{"compound": "MoPt2", "space_group": "Immm", "system": "(010) surface, 7.9 Å film", "method": "PBE", "workfunction [eV]": 4.87}
{"compound": "body-centered tetragonal In", "system": "(100) surface plane, 6.7 Å slab", "method": "r2SCAN", "workfunction [eV]": 4.18, "experimental value": "In (I4/mmm): work function 4.2 eV"}
{"compound": "AgAl3", "space_group": "C2/m", "system": "(100) surface, 9.6 Å film", "method": "PBE+D3(BJ)", "workfunction [eV]": 4.05}
{"compound": "InAlCO", "space_group": "P3m1, trigonal", "system": "(11-20) surface plane, 5.2 Å slab", "method": "PBEsol", "remark": "doubtful", "workfunction [eV]": 4.88}
{"compound": "TaGeSi", "space_group": "P3₂12, trigonal", "system": "(0001) surface plane, 6.7 Å slab", "method": "PBE", "workfunction [eV]": 4.27}
{"compound": "NbTaAsP", "space_group": "Imm2, orthorhombic", "system": "(010) surface plane, 5.1 Å slab", "method": "LDA", "remark": "doubtful: the cell's symmetry or starting geometry may have kept it from a lower structure", "workfunction [eV]": 4.72}
{"compound": "NbSeTe", "space_group": "P6₃mc, hexagonal", "system": "2D slab, 1-layer-thick film", "method": "LDA", "remark": "doubtful", "workfunction [eV]": 5.29}
{"compound": "InSc₂N₃", "space_group": "C2/m, monoclinic", "system": "(100) surface plane, 4.8 Å slab", "method": "PBEsol", "workfunction [eV]": 4.16}
{"compound": "ZrHfSe₂Te₂", "space_group": "Pm, monoclinic", "system": "2D slab, 3-layer-thick film", "method": "PBEsol", "remark": "doubtful", "workfunction [eV]": 4.89}
{"compound": "Al₂CoMn", "system": "(110) slab, ~8 Å thick, outermost Al replaced by Ga", "method": "PBEsol", "workfunction [eV]": 4.81}
{"compound": "marcasite FeTe₂", "system": "(010) surface plane, 6.3 Å slab", "method": "RPBE", "remark": "doubtful", "workfunction [eV]": 4.66}
{"compound": "MoP₂", "space_group": "C2/m, monoclinic", "system": "(100) surface plane, 11.1 Å slab", "method": "PBE", "workfunction [eV]": 4.58}
{"compound": "HfSTe", "space_group": "P3m1, trigonal", "system": "2D slab, 4-layer-thick film", "method": "vdW-DF-cx", "remark": "doubtful", "workfunction [eV]": 4.95}
{"compound": "Nb₂PdS₃Se₃", "system": "2D slab", "method": "r2SCAN", "remark": "doubtful", "workfunction [eV]": 5.49}
{"compound": "Al₄Sr", "space_group": "I4/mmm, tetragonal", "system": "(100) surface plane, 4.4 Å slab", "method": "PBEsol", "workfunction [eV]": 3.78, "experimental value": "Al4Sr (body-centred tetragonal, I4/mmm): work function 3.05 eV (film, (001) face, UPS secondary electron cutoff)"}
{"compound": "hexagonal close-packed Lu", "system": "(0001) surface plane, 16.4 Å slab", "method": "r2SCAN", "workfunction [eV]": 3.47, "experimental value": "Lu (P63/mmc): work function 3.15 eV"}